* Sn2Ir [Cmce]: r2SCAN cell volume per atom 21 A^3/atom [expt.: Sn2Ir (Fm-3m): volume = 21.22 Å³/atom (diffraction)]
* Cd2Rh5SiB2 [Pmmm]: r2SCAN cell volume per atom 13 A^3/atom
* AgF [P6_3/mmc]: r2SCAN cell volume per atom 14 A^3/atom [expt.: AgF (Fm-3m): volume = 14.89 Å³/atom (diffraction)]
* HfPbS3 [Pnma]: r2SCAN cell volume per atom 24 A^3/atom [expt.: volume = 23.40 Å³/atom (diffraction)]
* InTe [R3m]: r²SCAN+rVV10 cell volume per atom 36 A^3/atom [expt.: InTe (Fm-3m): volume = 29.22 Å³/atom (diffraction)]
* Ir5Si3 [R-3m]: r2SCAN cell volume per atom 14 A^3/atom
* Cs12Br13 [C2/m]: r²SCAN+rVV10 cell volume per atom 41 A^3/atom
* HoPdSb [F-43m]: r2SCAN cell volume per atom 23 A^3/atom
* Ru2LaCa2O7 [Cmc2_1]: r²SCAN+rVV10 cell volume per atom 12 A^3/atom
* Sc7As3S6 [P-31m]: r2SCAN cell volume per atom 21 A^3/atom
* KC8 [Fddd]: r2SCAN cell volume per atom 13 A^3/atom
* Al17K15Se32 [P1]: r2SCAN cell volume per atom 26 A^3/atom
* CaBiZnO6As [Pnma]: r2SCAN cell volume per atom 14 A^3/atom
* Ir10Co8Mn2B [R3m]: r2SCAN cell volume per atom 13 A^3/atom
* Mg(BF4)2 [C2/m]: r²SCAN+rVV10 cell volume per atom 11 A^3/atom
* Rb2CaSnO4 [Pnnm]: r²SCAN+rVV10 cell volume per atom 16 A^3/atom
* Pt12ZrY3 [P4/mmm]: r2SCAN cell volume per atom 17 A^3/atom
* L10 PdFe: r2SCAN cell volume per atom 14 A^3/atom
* Pt5Y3Se [Pmmn]: r2SCAN cell volume per atom 20 A^3/atom
* VTa4Sb11O32 [P1]: r2SCAN cell volume per atom 13 A^3/atom
* Mg2In2N3 [P-3m1]: r2SCAN cell volume per atom 14 A^3/atom
* In4Hg13As12Se36 [C2]: r²SCAN+rVV10 cell volume per atom 30 A^3/atom
* Zr2O [P-31m]: r2SCAN cell volume per atom 16 A^3/atom
* AgY4Na3Se6S2 [R-3m]: r2SCAN cell volume per atom 25 A^3/atom